Computed values

[LDA] carbon (C), free-standing 2D crystal, two layers, parallel, C over a hollow: interlayer binding energy of the bilayer = 0.152 J m-2
[PET-OMAD-S (machine-learned potential)] LiMg (P-6m2), 1 + 1 superlattice: volume per atom = 20.9 A^3/atom
[GGA-PBE] dhcp palladium: volume per atom = 15.4 A^3/atom; vs experiment: Pd (Fm-3m): volume 14.71 Å³/atom (diffraction)
[LDA] SnSe2, sheet, two layers, turned 180°, Se over Se: EA = 5.58 eV
[PBE+D2] zirconium(I) chloride (ZrCl), free-standing 2D crystal, two layers, turned 180°, Cl over Zr: workfunction = 3.89 eV
[GGA-PBE] TiNbTa2Si8 (C222), 1 + 1 superlattice: DOS within ~0.4 eV of E_F = 0.324 states/eV per atom
[PET-OMat-S (machine-learned potential)] HfZrTi2Si4 (Pm), 1 + 1 superlattice: formation energy = -0.80 eV atom⁻¹
[GGA-PBEsol] Co2AgPd (P-6m2), 1 + 1 superlattice: magnetic moment = 1.00 μB/atom
[GGA-PBE] ZrNbHfCN2 (P4/mmm), 1 + 1 superlattice: formation energy = -1.30 eV atom⁻¹
[GGA-PBE] NiPd (P-6m2), 1 + 1 superlattice: formation energy = 0.09 eV atom⁻¹
[MACE-MPA-0 (machine-learned potential)] CoNiGeSi (Pm), 2 + 2 superlattice: bulk modulus B = 158 GPa
[PW91] Co2Ni2GeSi3 (Pm) (remark: doubtful: it includes the strain energy of another functional's geometry): formation energy = -0.43 eV atom⁻¹
[GGA-PBEsol] CoNiTa4 (P4/nmm), 2 + 2 superlattice: DOS within ~0.4 eV of E_F = 1.239 states/eV per atom
[GGA-PBEsol] In3AlAs2P2 (Cm), 2 + 2 superlattice: theoretical density = 4.779 g cm⁻³, avg. NN distance r_NN = 2.487 Å, lattice parameter along the a axis = 13.76 Å, b = 4.153 Å, length of lattice vector c = 7.204 Å, angle β between the conventional lattice vectors a and c = 100.1 °
[GGA-PBE] ZrSnSe2S2 (Cmmm), 1 + 1 superlattice: DOS within ~0.4 eV of E_F = 0.165 states/eV per atom
[LDA] ZrSSe, free-standing 2D crystal (remark: doubtful): EA = 5.48 eV
[LDA] ScSbSe2Te, free-standing 2D crystal, two layers, parallel, Te over Sb (remark: doubtful): workfunction = 4.14 eV
[PBE+D3(BJ)] Bi2SeTe2, free-standing 2D crystal, two layers, turned 180°, Te over Te (remark: doubtful): ionization potential = 5.58 eV
[r²SCAN] In3Ga3P2As2Sb2 (Pmn21), 2 + 2 superlattice: theoretical density = 5.255 g cm⁻³, avg. NN distance r_NN = 2.511 Å, lattice parameter along the a axis = 4.220 Å, b = 8.463 Å, length of lattice vector c = 17.86 Å, mean interatomic distance between indium and its 4 nearest neighbouring atoms = 2.665 Å
[PET-OMat-S (machine-learned potential)] Cd2Zn2SeTe3 (Pmm2): bulk modulus B = 40 GPa
[GGA-PBEsol] ThGeTe (I4/mmm): volume per atom = 26.3 A^3/atom
[GGA-PBE] Hf2MoWN4 (P-6m2), 2 + 2 superlattice: volume per atom = 10.9 A^3/atom
[GGA-PBE] TiPtSi2 (Pmn21): DOS within ~0.4 eV of E_F = 0.398 states/eV per atom
[GLLB-SC] Si3H, free-standing 2D crystal, two layers, turned 180°, H over a hollow: calculated direct gap E_g,dir = 2.102 eV
[GGA-PBE] Ti2SiGe (Pmmm): volume per atom = 15.5 A^3/atom
[PBE+D3(BJ)] gallium monotelluride (GaTe), free-standing 2D crystal: lattice parameter along the a axis = 4.074 Å, avg. NN distance r_NN = 2.565 Å, thickness between the outermost atoms = 5.021 Å
[GGA-PBE] Al2AsP (Pmmm), 3 + 3 superlattice: volume per atom = 17.5 A^3/atom
[WC] Pb4MnFeSe4Te2 (P3m1), 2 + 2 superlattice (remark: doubtful: it includes the strain energy of another functional's geometry): formation energy = -0.29 eV atom⁻¹
[GGA-PBE] Zn3Cd3S2Se2Te2 (Pc), 2 + 2 superlattice: electron band mass = 0.08 m0
[r²SCAN] V3Mn3Pb2 (P-6m2) (remark: doubtful: it includes the strain energy of another functional's geometry): formation energy = 0.31 eV atom⁻¹
[EAM (force field)] Co2PdPtNi2 (P3m1), 1 + 1 superlattice: elastic stiffness constant C44 = 51.32 GPa
[r²SCAN+rVV10] boron monophosphide (BP), free-standing 2D crystal, two layers, turned 180°, B over B: calculated E_gap = 0.64 eV